With revPBE+D3, we obtain for orthorhombic zinc monoantimonide [#61] a calculated band gap of 0.06 eV. Measurements on it find a band gap of 0.5 eV (298 K).

With PBE+D3, we obtain for NbIr [#123] a bulk elastic modulus of 280 GPa. As measured, NbIr (P4/mmm) has a bulk modulus of 301 GPa (CuAu type).

With DD-r²SCANH, we obtain for IrSe2 [Pnma] (on the r2SCAN structure) a calculated smallest direct gap of 0.86 eV.

With rVV10, we obtain for lithium ferrophosphate (LiFePO4) [#62] a mean atomic volume of 10.6 Å³/atom. Experiment gives LiFePO4 (Pnma) a volume of 10.39 Å³/atom (293 K, diffraction).